Simulation summary

| Formula | Space group | System | Functional | Remark | Result | measured |
|---|---|---|---|---|---|---|
| hafnium titanium tin oxide Hf2TiSnO8 | P2, #3 | - | PBEsol | - | V/N 12 Å³/atom | - |
| AlBN2 | Cm, #8 | +1.6% biaxial strain in the (100) plane, other dimensions held | PBEsol | - | mean NN distance 1.604 Å; shortest bond length from B to its first coordination sphere 1.511 Å; longest B bond length in the first coordination shell 1.532 Å | - |
| silicon disulfide (SiS2) | Pa-3, #205 | - | PBE+D3 | doubtful: it includes the strain energy of another functional's geometry | formation energy from the elements -0.3 eV atom⁻¹ | SiS2 (Ibam): formation enthalpy -250.6 kJ/mol (298 K) |
| tungsten mononitride (WN) | P63mc, #186 | started as P63mc | PBE | - | mean density of states in a window of roughly ±0.4 eV centred on E_F 0.386 states/eV per atom | - |
| PdNi intermetallic | P-6m2, #187 | +1.5% biaxial strain in the (10-10) plane | MEAM (force field) | - | V/N 13 Å³/atom | - |
| titanium carbide Ti6C5 | C2/m, #12 | on the lattice of Hf6C5 | rSCAN | - | mean density of states in a window of roughly ±0.4 eV centred on E_F 0.457 states/eV per atom | - |
| MgSc2C2 | P-6m2 | -0.5% biaxial strain in the (0001) plane | MACE-MPA-0 (machine-learned potential) | without LO-TO splitting | highest optical phonon frequency at Γ 581 cm^-1 | - |
| AlB5N6 | P-62m, #189 | -1.5% uniaxial strain along [1-100] | PBE+D3 | - | m_h* (harmonic average over directions) 0.914 mₑ | - |
| Fe2Ni intermetallic | P-3m1, #164 | -3.6% biaxial strain in the (0001) plane | PBE | - | mean density of states in a window of roughly ±0.2 eV centred on E_F 1.243 states/eV per atom; average Fermi velocity 2.727 10⁵ m/s; spin polarization around the Fermi energy -51.57 %; maximum atom-resolved spin moment 2.440 μB; strain-induced change in total energy 42.42 meV per atom; mean in-plane stress (negative in compression) -17.03 GPa | - |
| ordered Zn0.5Hg0.5S0.5Se0.5 | P3m1, #156 | at 0.5 GPa | HSE06@PBE | - | calculated smallest direct gap 1.208 eV | - |
| calcium lanthanum aluminum oxide CaLaAlO4 | I4mm, #107 | - | SevenNet-l3i5 (machine-learned potential) | - | formation energy from the elements -3.2 eV atom⁻¹ | - |
| SiGeO4 | Cmmm | - | MACE-MPA-0 (machine-learned potential) | - | bulk elastic modulus 246 GPa | - |
| rock-salt lutetium monosulfide | Fm-3m, #225 | - | PBE+D3 | - | formation energy from the elements -2.0 eV atom⁻¹ | formation enthalpy -416.6 kJ/mol, or -2.159 eV/atom (powder, 298 K, Knudsen effusion mass spectrometry with Gibbs-Duhem integration) |
| NaBr2F | P4/mmm, #123 | - | PBEsol0 | - | calculated VBM–CBM gap 2.2 eV | - |
| lithium tantalum oxide Li7TaO6 | R3, #146 | +1.5% uniaxial strain along [1-100], other dimensions held | HSE06@PBE | - | calculated smallest direct gap 6.578 eV | - |
| CaB2SnO6 | R-3 | - | PBE | without LO-TO splitting | highest optical phonon frequency at Γ 1195 cm^-1 | - |
| WMo3 | Cmmm | - | PBEsol | - | longest W bond length in the first coordination shell 2.725 Å | - |
| B2 TiZn | Pm-3m | - | LDA | - | polycrystalline shear modulus in the Voigt-Reuss-Hill approximation 60.00 GPa; polycrystalline Young's modulus (Hill) 157.3 GPa; single-crystal elastic constant C11 169.0 GPa; single-crystal elastic constant C12 123.9 GPa; single-crystal elastic constant C44 112.6 GPa; VRH Poisson's ratio 0.311 | - |
| titanium niobium hydride TiNbH4 | R-3m, #166 | - | PET-OMat-S (machine-learned potential) | - | single-crystal elastic constant C44 28.85 GPa | - |
| HoBi | Fm-3m | +1.5% shear strain between [110] and [001] | SevenNet-0 (machine-learned potential) | - | strain-induced change in total energy 0.167 meV per atom; shear stress σ_s 0.113 GPa | - |
| rhombohedral antimony triselenide | R-3m, #166 | - | PET-MAD-S 1.6+D3(BJ) (machine-learned potential) | - | V/N 27 Å³/atom | Sb2Se3 (Pnma): volume 26.92 Å³/atom (diffraction) |
| gallium aluminum arsenide Ga2AlAs3 | P3m1, #156 | - | PBE | - | V/N 24 Å³/atom | - |
| rhombohedral germanium monotelluride | - | - | PBEsol | - | V/N 26 Å³/atom | GeTe (Fm-3m): volume 26.81 Å³/atom (diffraction) |
| yttrium manganese oxide Y2Mn2O7 | Fd-3m, #227 | spins ferromagnetic | TPSS | - | net magnetic moment μ 0.5 μB/atom | Y2Mn2O7 (Fd-3m): saturation moment per atom 0.4818 μB (powder, 5 K, magnetization versus field) |